DFT results

crystal, space group, system, method, remark, result, experiment
LiBaSr₃B₃N₆, R3̄m, -, r²SCAN, -, mean atomic volume 15.3 Å^3/atom, -
InAuCuBi, P3m1, -, vdW-DF3-opt1, -, density of states within about 0.4 eV of the Fermi energy 0.383 states/eV per atom, -
HfRhNiZn, I-4m2, -, MACE-MPA-0 (machine-learned potential), -, mean atomic volume 14.8 Å^3/atom, -
SrMgS₂O₈, R3̄, "neutral O-site vacancy (V_O) (4-fold site), 48 atoms/cell", r²SCAN+D4, -, calculated maximum gap around the Fermi energy 5.897 eV; calculated HOMO-LUMO gap 5.897 eV, -
La₂Pt₂SbP, P3m1, "neutral Sb-site vacancy (V_Sb), 24-atom host supercell, chemical potentials taken from the elemental phases", DFT-LDA, doubtful: it includes the strain energy of another functional's geometry, formation enthalpy 2.79 eV, -
La6In2NF, Fm-3m, -, HSE03, -, density of states within about 0.4 eV of the Fermi energy 0.568 states/eV per atom, -
BaNiF₆(112̄0) surface, R3̄m, 7.3 Å thick, r²SCAN, -, ionization potential (IP) 9.08 eV, -
CuSn₂GaO₄, C2/m, "neutral antisite Cu on the Sn sublattice (Cu_Sn), 32 atoms/cell", r²SCAN, -, total magnetic moment per cell 1 Bohr magnetons; largest atomic spin magnetic moment 0.585 Bohr magnetons, -
Mg3Cd2Zn3O8, Pm, "neutral O vacancy (site 5 of 8), 32-atom cell", HSE, -, calculated maximum gap around the Fermi energy 2.616 eV; calculated HOMO-LUMO gap 2.616 eV, -
YPt4Ge, Pmma, "(001) surface, 13.7 Å film", HISS, doubtful: it includes the strain energy of another functional's geometry, surface energy 0.99 J m-2, -
L12 Pt₃In, Pm3̄m, "Rh substitutional on In (Rh_In), 1 out of 8", LDA (VWN), -, density of states within about 0.4 eV of the Fermi energy 0.872 states/eV per atom, -
LiAlSe₂, Pna2₁, -, DD-r²SCANH, -, calculated maximum gap around the Fermi energy 5.043 eV; calculated HOMO-LUMO gap 5.043 eV, "band gap = 3.6 eV (powder, optical band gap)"